Relaxed structures from a DFT study of interstitial Si in BN (F-43m)

They can include metastable forms and reference structures, such as a clean host or a free molecule. Learned potentials proposed many of the starting structures, and made any amorphous part.

A periodic cell (B64N64Si, charge -1, net moment 1 μB), relaxed in DD-RSH-CAM with forces of up to 0.20 eV/Å left:
129
Lattice="-7.2194 0 7.2194 0 7.2194 7.2194 -7.2194 7.2194 0" pbc="T T T"
B -1.808 1.843 0.169
B -7.161 7.196 0.169
B -3.6 1.815 1.839
B -5.388 3.617 1.796
B -7.19 5.404 1.839
B -9.007 7.217 1.856
N -2.688 2.726 2.726
N -4.485 4.52 2.701
N -6.278 6.316 2.725
N -8.094 8.13 2.728
B -5.36 1.805 3.588
B -7.2 3.644 3.588
B -3.586 3.63 3.621
B -9.004 5.416 3.613
B -5.375 5.419 3.621
B -10.808 7.221 3.613
B -7.186 7.223 3.62
B -9.001 9.038 3.62
N -4.489 2.716 4.512
N -6.29 4.515 4.512
N -2.675 4.539 4.51
N -8.096 6.319 4.512
N -4.466 6.33 4.51
N -9.905 8.128 4.512
N -6.283 8.128 4.51
N -8.096 9.941 4.51
B -9.021 3.64 5.399
B -5.404 3.601 5.425
B -1.783 3.633 5.41
B -10.809 5.415 5.404
B -7.191 5.415 5.413
B -3.572 5.433 5.446
B -12.584 7.203 5.399
B -9 7.224 5.411
B -5.372 7.222 5.411
B -10.809 9.033 5.413
B -7.19 9.034 5.407
B -1.804 7.212 6.144
N -6.305 2.7 6.33
N -8.1 4.513 6.307
N -4.495 4.51 6.315
N -9.904 6.32 6.306
N -6.285 6.319 6.306
N -11.711 8.124 6.307
N -8.095 8.129 6.304
N -4.47 8.114 6.306
N -9.905 9.939 6.306
N -6.287 9.937 6.299
N -8.11 11.755 6.306
N -2.779 6.225 6.524
B -10.802 3.606 7.206
B -7.2 3.607 7.225
B -12.618 5.422 7.206
B -8.999 5.414 7.205
B -5.392 5.413 7.219
B -10.81 7.225 7.205
B -7.187 7.224 7.201
B -12.617 9.023 7.225
B -9.001 9.037 7.201
B -5.376 9.031 7.199
B -10.812 10.832 7.219
B -7.194 10.848 7.2
B -3.625 7.213 7.281
B -9.012 12.599 7.282
N -9.904 4.512 8.105
N -6.295 4.508 8.107
N -11.712 6.32 8.105
N -8.093 6.315 8.091
N -4.515 6.316 8.148
N -9.909 8.131 8.091
N -6.278 8.131 8.09
N -11.717 9.93 8.106
N -8.094 9.946 8.09
N -4.484 9.933 8.115
N -9.908 11.709 8.148
N -6.291 11.74 8.115
N -8.104 2.757 8.185
N -13.468 8.12 8.185
N -2.728 8.135 8.214
N -8.089 13.496 8.212
B -8.998 3.628 9.038
B -10.808 5.416 8.999
B -7.187 5.408 8.995
B -12.596 7.226 9.038
B -8.996 7.228 8.977
B -5.386 7.218 9.009
B -10.816 9.038 8.995
B -7.185 9.039 8.976
B -12.613 10.83 9.018
B -9.007 10.838 9.009
B -10.814 12.629 9.035
B -14.405 9.038 9.056
N -8.081 8.143 9.82
N -8.099 4.498 9.891
N -9.91 6.314 9.87
N -6.258 6.305 9.854
N -11.726 8.125 9.891
N -4.483 8.128 9.92
N -13.507 9.936 9.934
N -6.29 9.934 9.912
N -9.919 9.966 9.853
N -11.714 11.73 9.921
N -8.096 11.741 9.92
N -9.911 13.533 9.944
B -7.16 7.19 10.719
B -9.034 9.064 10.719
B -8.988 5.398 10.756
B -10.826 7.236 10.756
B -12.602 9.03 10.823
B -14.414 10.842 10.823
B -10.81 10.832 10.809
B -12.612 12.633 10.81
N -8.022 6.239 11.485
N -9.986 8.202 11.484
N -6.177 8.049 11.633
N -8.175 10.047 11.634
N -11.702 9.932 11.72
N -13.511 11.741 11.72
N -9.921 11.745 11.725
N -11.699 13.522 11.725
B -8.746 7.478 11.954
B -7.234 5.457 12.597
Si -7.443 8.781 12.553
B -10.766 8.989 12.598
B -12.607 10.836 12.615
N -9.88 9.91 13.532
N -11.709 11.735 13.524
N -13.534 13.563 13.531
N -8.1 8.124 14.027

A periodic cell (B64N64Si, charge -2), relaxed in DD-RSH-CAM with forces of up to 0.24 eV/Å left:
129
Lattice="-7.2194 0 7.2194 0 7.2194 7.2194 -7.2194 7.2194 0" pbc="T T T"
B -1.8 3.585 1.791
B -7.228 8.994 1.816
N -2.696 2.686 2.683
N -4.517 4.509 2.683
N -6.335 6.341 2.707
N -8.066 8.146 2.745
B -5.395 1.81 3.584
B -3.597 3.601 3.584
B -5.437 5.418 3.587
B -10.829 7.215 3.649
B -7.24 7.245 3.602
B -3.62 7.213 3.596
B -8.987 8.991 3.582
B -5.43 9.008 3.616
B -7.213 10.816 3.603
B -7.222 3.579 3.671
B -9.075 5.385 3.695
N -4.493 2.717 4.497
N -6.304 4.511 4.521
N -2.698 4.511 4.476
N -8.13 6.311 4.537
N -4.524 6.307 4.485
N -9.916 8.133 4.521
N -6.313 8.11 4.525
N -8.117 9.925 4.503
B -5.37 0.012 5.374
B -7.203 1.842 5.372
B -5.386 3.627 5.414
B -1.776 3.63 5.385
B -7.219 5.413 5.418
B -3.584 5.43 5.379
B -9.024 7.223 5.417
B -5.417 7.21 5.408
B -10.798 9.045 5.412
B -7.218 9.017 5.406
B -3.616 9.003 5.415
B -5.42 10.817 5.41
N -2.686 6.387 6.152
N -8.031 11.747 6.165
N -6.292 2.726 6.298
N -8.122 4.501 6.32
N -4.482 4.522 6.32
N -9.929 6.312 6.32
N -6.317 6.308 6.318
N -11.703 8.142 6.299
N -8.123 8.122 6.32
N -4.52 8.099 6.301
N -6.319 9.908 6.301
N -9.908 9.954 6.324
B -1.512 5.689 6.876
B -7.062 0.189 7.045
B -7.212 3.595 7.217
B -9.025 5.407 7.217
B -5.404 5.404 7.222
B -10.828 7.226 7.211
B -7.217 7.218 7.215
B -3.58 7.179 7.187
B -12.607 9.046 7.218
B -9.025 9.038 7.221
B -5.411 9.007 7.206
B -1.79 8.987 7.206
B -7.232 10.838 7.17
B -3.611 10.809 7.216
B -10.858 10.8 7.268
N -7.898 13.832 7.754
N -6.289 11.686 8.047
N -8.12 2.688 8.11
N -9.927 4.502 8.111
N -6.318 4.499 8.118
N -11.735 6.316 8.105
N -8.12 6.312 8.115
N -4.522 6.289 8.12
N -9.93 8.12 8.119
N -6.316 8.118 8.114
N -2.722 8.07 8.073
N -13.475 8.182 8.086
N -11.756 9.895 8.127
N -8.14 9.935 8.121
N -4.506 9.905 8.11
B -9.249 12.503 8.185
N -10.179 11.484 8.373
B -2.022 6.795 8.754
Si -7.527 12.635 8.884
B -10.835 5.41 9.007
B -7.211 5.407 9.017
B -12.652 7.223 9.004
B -9.023 7.22 9.014
B -5.4 7.209 9.012
B -10.848 8.999 9.041
B -7.222 9.034 9.011
B -3.584 8.977 8.999
B -12.652 10.809 9.045
B -5.414 10.819 8.998
B -9.09 10.75 9.116
B -10.906 12.59 9.117
N -8.116 4.502 9.907
N -9.928 6.314 9.906
N -6.309 6.316 9.911
N -11.748 8.103 9.921
N -8.117 8.124 9.909
N -4.501 8.115 9.917
N -13.537 9.918 9.926
N -6.315 9.928 9.915
N -9.955 9.848 9.99
N -11.802 11.704 9.993
N -8.179 11.604 10.124
N -10.016 13.501 10.071
B -9.012 5.415 10.802
B -7.2 7.23 10.798
B -9.032 9.005 10.839
B -12.64 12.624 10.841
B -10.859 10.799 10.867
N -8.096 6.334 11.669
N -9.93 8.13 11.697
N -6.289 8.141 11.694
N -11.746 9.902 11.746
N -8.115 9.91 11.741
N -13.515 11.729 11.702
N -11.73 13.539 11.738
N -9.959 11.698 11.787
B -7.163 5.425 12.557
B -9.01 7.263 12.554
B -10.842 12.622 12.647
B -9.031 10.804 12.652
N -8.081 8.208 13.429
N -13.453 13.575 13.445
N -9.931 9.905 13.539
N -11.733 11.72 13.531
B -12.627 12.642 14.402

A periodic cell (B64N64Si, charge +1, net moment 1 μB), relaxed in HSE06 with forces of up to 0.19 eV/Å left:
129
Lattice="-7.2194 0 7.2194 0 7.2194 7.2194 -7.2194 7.2194 0" pbc="T T T"
B -3.607 1.841 1.822
B -5.367 3.585 1.813
B -1.819 0.17 1.865
N -2.69 2.723 2.722
N -4.49 4.511 2.712
N -6.28 6.344 2.724
N -8.104 8.178 2.75
B -5.388 1.8 3.617
B -7.193 3.585 3.639
B -3.587 3.614 3.627
B -9.03 5.406 3.641
B -5.385 5.411 3.621
B -10.814 7.215 3.61
B -7.204 7.233 3.626
B -9.007 9.036 3.63
N -4.487 2.703 4.516
N -6.291 4.511 4.515
N -2.673 4.509 4.536
N -8.103 6.309 4.511
N -4.483 6.31 4.522
N -9.91 8.106 4.51
N -6.292 8.106 4.511
N -8.098 9.892 4.496
B -7.183 1.841 5.398
B -9.002 3.617 5.418
B -5.378 3.613 5.419
B -10.809 5.407 5.416
B -7.195 5.41 5.419
B -3.574 5.418 5.431
B -12.615 7.215 5.41
B -9.006 7.207 5.418
B -5.392 7.211 5.42
B -10.813 8.998 5.413
B -7.19 8.989 5.407
B -8.999 10.747 5.381
B -7.203 12.603 5.422
N -8.032 11.516 6.239
N -6.282 2.723 6.313
N -8.097 4.512 6.318
N -4.467 4.509 6.33
N -9.908 6.308 6.316
N -6.287 6.306 6.319
N -2.724 6.487 6.276
N -11.714 8.105 6.313
N -8.095 8.096 6.314
N -4.504 8.136 6.319
N -9.912 9.875 6.311
N -6.261 9.86 6.3
B -7.138 0.176 7.184
B -9.007 1.857 7.218
B -10.806 3.616 7.222
B -7.188 3.62 7.222
B -12.583 5.407 7.194
B -9.002 5.412 7.223
B -5.382 5.407 7.223
B -1.763 6.106 7.242
B -10.808 7.207 7.22
B -7.192 7.2 7.225
B -3.632 7.297 7.234
B -12.596 9.035 7.217
B -9.004 8.974 7.222
B -5.387 9.004 7.224
B -10.847 10.743 7.225
B -7.138 10.702 7.179
B -8.801 11.896 7.433
N -6.219 11.646 8.039
N -8.096 2.724 8.128
N -9.906 4.513 8.125
N -6.286 4.511 8.127
N -11.713 6.308 8.121
N -8.096 6.305 8.127
N -4.47 6.31 8.116
N -9.909 8.095 8.129
N -6.282 8.096 8.129
N -13.473 8.18 8.121
N -2.724 8.201 8.14
N -8.086 9.848 8.137
N -11.729 9.889 8.127
N -4.491 9.927 8.126
N -8.091 13.974 8.126
N -9.991 11.506 8.195
Si -7.342 12.611 8.885
B -9.004 3.62 9.036
B -10.805 5.41 9.03
B -7.193 5.408 9.032
B -12.598 7.234 9.022
B -8.999 7.2 9.033
B -5.384 7.205 9.035
B -10.819 8.988 9.035
B -7.186 8.979 9.04
B -14.407 9.058 9.038
B -12.61 10.822 9.029
B -10.803 12.6 9.021
B -9.047 10.699 9.088
N -8.097 4.51 9.938
N -9.905 6.307 9.936
N -6.289 6.306 9.934
N -11.713 8.106 9.933
N -8.094 8.095 9.942
N -4.49 8.122 9.931
N -13.508 9.933 9.935
N -6.296 9.917 9.928
N -11.708 11.724 9.932
N -9.889 13.536 9.906
N -9.924 9.857 9.965
N -8.184 11.645 10.003
B -9.002 5.408 10.842
B -10.805 7.211 10.833
B -7.189 7.205 10.841
B -12.612 9.017 10.833
B -9 9.004 10.839
B -14.416 10.822 10.835
B -10.816 10.813 10.838
B -12.61 12.624 10.835
N -9.906 8.138 11.718
N -6.292 8.122 11.732
N -11.711 9.92 11.731
N -8.097 9.927 11.732
N -13.512 11.724 11.737
N -9.92 11.728 11.738
N -11.71 13.528 11.731
N -8.107 6.31 11.753
B -8.991 7.3 12.59
B -10.811 9.033 12.634
B -12.606 10.812 12.629
N -8.084 8.202 13.498
N -9.91 9.942 13.532
N -11.705 11.727 13.523
N -13.535 13.538 13.554

A periodic cell (B64N64Si, charge +1, net moment 1 μB), relaxed in r2SCAN with forces of up to 0.19 eV/Å left:
129
Lattice="-7.2194 0 7.2194 0 7.2194 7.2194 -7.2194 7.2194 0" pbc="T T T"
B -3.606 1.839 1.823
B -5.367 3.584 1.812
B -1.819 0.172 1.865
N -2.691 2.724 2.722
N -4.493 4.511 2.712
N -6.282 6.343 2.723
N -8.101 8.177 2.75
B -5.388 1.799 3.617
B -7.193 3.583 3.639
B -3.589 3.614 3.626
B -9.033 5.408 3.643
B -5.384 5.413 3.622
B -10.812 7.215 3.61
B -7.202 7.232 3.629
B -9.005 9.035 3.627
N -4.488 2.703 4.516
N -6.292 4.511 4.51
N -2.674 4.508 4.534
N -8.103 6.308 4.511
N -4.479 6.308 4.525
N -9.908 8.107 4.507
N -6.291 8.107 4.513
N -8.099 9.893 4.496
B -7.182 1.841 5.399
B -9.002 3.616 5.417
B -5.38 3.614 5.417
B -10.81 5.411 5.415
B -7.194 5.41 5.419
B -3.571 5.413 5.435
B -12.613 7.216 5.411
B -9.007 7.206 5.417
B -5.392 7.209 5.42
B -10.813 8.996 5.411
B -7.193 8.989 5.407
B -9.001 10.749 5.381
B -7.202 12.604 5.42
N -8.032 11.518 6.236
N -6.281 2.724 6.312
N -8.098 4.513 6.316
N -4.469 4.507 6.33
N -9.906 6.307 6.317
N -6.287 6.306 6.319
N -2.721 6.483 6.278
N -11.714 8.108 6.315
N -8.096 8.095 6.314
N -4.504 8.136 6.317
N -9.913 9.874 6.31
N -6.262 9.86 6.299
B -7.136 0.178 7.184
B -9.006 1.857 7.218
B -10.808 3.616 7.223
B -7.188 3.62 7.221
B -12.582 5.409 7.192
B -9.001 5.411 7.224
B -5.381 5.407 7.223
B -1.759 6.098 7.246
B -10.809 7.206 7.219
B -7.192 7.2 7.225
B -3.633 7.295 7.234
B -12.598 9.035 7.22
B -9.005 8.974 7.221
B -5.386 9.005 7.224
B -10.847 10.745 7.225
B -7.14 10.703 7.18
B -8.801 11.89 7.438
N -6.218 11.648 8.038
N -8.096 2.726 8.127
N -9.907 4.513 8.125
N -6.286 4.511 8.125
N -11.713 6.309 8.121
N -8.097 6.306 8.127
N -4.47 6.31 8.117
N -9.909 8.095 8.127
N -6.282 8.097 8.128
N -13.473 8.179 8.124
N -2.724 8.2 8.138
N -8.087 9.846 8.137
N -11.729 9.89 8.125
N -4.489 9.925 8.126
N -8.089 13.979 8.125
N -9.995 11.506 8.197
Si -7.342 12.613 8.884
B -9.004 3.62 9.037
B -10.807 5.41 9.031
B -7.193 5.409 9.032
B -12.597 7.233 9.023
B -9 7.2 9.033
B -5.385 7.206 9.035
B -10.819 8.988 9.034
B -7.185 8.981 9.04
B -14.406 9.06 9.038
B -12.611 10.821 9.028
B -10.806 12.599 9.023
B -9.047 10.699 9.088
N -8.098 4.512 9.937
N -9.905 6.306 9.936
N -6.289 6.306 9.934
N -11.712 8.106 9.933
N -8.095 8.098 9.94
N -4.489 8.121 9.931
N -13.508 9.933 9.936
N -6.293 9.918 9.929
N -11.709 11.72 9.933
N -9.889 13.536 9.903
N -9.925 9.857 9.964
N -8.185 11.647 10.005
B -9.001 5.409 10.843
B -10.806 7.21 10.834
B -7.189 7.207 10.839
B -12.612 9.016 10.833
B -9.001 9.004 10.84
B -14.418 10.822 10.834
B -10.814 10.812 10.841
B -12.611 12.623 10.834
N -9.907 8.137 11.719
N -6.291 8.121 11.732
N -11.713 9.919 11.731
N -8.097 9.926 11.733
N -13.512 11.722 11.736
N -9.921 11.729 11.74
N -11.712 13.53 11.729
N -8.105 6.312 11.751
B -8.99 7.298 12.59
B -10.81 9.034 12.634
B -12.605 10.813 12.631
N -8.084 8.202 13.498
N -9.91 9.943 13.533
N -11.703 11.73 13.522
N -13.536 13.539 13.552

A periodic cell (B64N64Si, charge -1, net moment 1 μB), relaxed in r2SCAN with forces of up to 0.16 eV/Å left:
129
Lattice="-7.2194 0 7.2194 0 7.2194 7.2194 -7.2194 7.2194 0" pbc="T T T"
B -1.807 0.165 1.845
B -3.6 1.838 1.816
B -5.363 3.589 1.806
N -2.689 2.726 2.725
N -4.49 4.513 2.715
N -6.305 6.33 2.7
N -8.103 8.187 2.757
B -5.388 1.796 3.617
B -7.199 3.588 3.645
B -3.587 3.619 3.631
B -9.021 5.399 3.642
B -5.404 5.423 3.602
B -1.783 5.409 3.634
B -10.802 7.204 3.606
B -7.201 7.223 3.608
B -8.999 9.037 3.63
N -4.486 2.702 4.518
N -6.289 4.513 4.514
N -2.677 4.51 4.536
N -8.1 6.309 4.513
N -4.495 6.315 4.51
N -9.905 8.105 4.511
N -6.294 8.107 4.508
N -8.099 9.893 4.497
B -7.189 1.839 5.404
B -9.004 3.612 5.416
B -5.375 3.62 5.419
B -10.809 5.404 5.415
B -7.191 5.412 5.416
B -3.571 5.442 5.434
B -12.618 7.206 5.421
B -9 7.205 5.415
B -5.392 7.217 5.414
B -10.808 8.998 5.416
B -7.187 8.994 5.409
B -8.991 10.757 5.398
B -7.231 12.597 5.454
N -2.776 6.515 6.223
N -8.025 11.492 6.233
N -6.278 2.727 6.314
N -8.096 4.513 6.318
N -4.467 4.51 6.327
N -9.904 6.307 6.319
N -6.285 6.307 6.318
N -11.712 8.105 6.317
N -8.093 8.092 6.314
N -4.514 8.147 6.317
N -9.91 9.871 6.312
N -6.259 9.858 6.305
B -7.157 0.17 7.197
B -9.007 1.854 7.218
B -10.809 3.613 7.222
B -7.185 3.618 7.223
B -12.584 5.399 7.204
B -9 5.41 7.225
B -5.372 5.409 7.223
B -1.799 6.135 7.22
B -10.811 7.205 7.226
B -7.187 7.2 7.224
B -3.622 7.274 7.214
B -12.595 9.038 7.226
B -8.997 8.975 7.229
B -5.387 9.008 7.219
B -7.167 10.725 7.194
B -10.828 10.754 7.234
B -8.742 11.951 7.488
N -6.178 11.639 8.048
N -8.094 2.728 8.129
N -9.905 4.513 8.127
N -6.283 4.511 8.127
N -11.711 6.309 8.123
N -8.095 6.305 8.128
N -4.469 6.306 8.113
N -9.909 8.092 8.13
N -6.277 8.091 8.129
N -13.467 8.189 8.121
N -2.727 8.213 8.134
N -8.081 9.817 8.142
N -11.725 9.891 8.126
N -4.484 9.922 8.127
N -8.091 14.031 8.127
N -9.992 11.486 8.2
Si -7.443 12.554 8.783
B -9.001 3.619 9.039
B -10.81 5.413 9.034
B -7.19 5.406 9.035
B -12.618 7.224 9.025
B -9.001 7.2 9.038
B -5.376 7.198 9.031
B -10.816 8.994 9.039
B -7.186 8.975 9.04
B -14.405 9.055 9.04
B -12.601 10.821 9.031
B -10.769 12.597 8.992
B -9.031 10.723 9.06
N -8.096 4.511 9.94
N -9.906 6.307 9.938
N -6.287 6.301 9.936
N -11.717 8.107 9.93
N -8.094 8.091 9.946
N -4.484 8.116 9.931
N -13.507 9.936 9.937
N -6.291 9.914 9.932
N -11.703 11.72 9.932
N -9.88 13.531 9.908
N -9.919 9.856 9.965
N -8.173 11.638 10.046
B -10.812 7.217 10.833
B -7.193 7.199 10.849
B -12.613 9.016 10.832
B -9.006 9.008 10.839
B -14.414 10.822 10.843
B -10.81 10.808 10.833
B -12.607 12.615 10.837
N -9.908 8.148 11.709
N -6.291 8.117 11.737
N -11.714 9.921 11.73
N -8.096 9.922 11.739
N -13.511 11.721 11.739
N -9.921 11.726 11.743
N -11.709 13.525 11.732
N -8.109 6.307 11.753
B -9.011 7.278 12.6
B -10.814 9.033 12.63
B -12.612 10.809 12.634
N -8.088 8.213 13.495
N -9.911 9.944 13.532
N -11.699 11.726 13.521
N -13.533 13.533 13.56
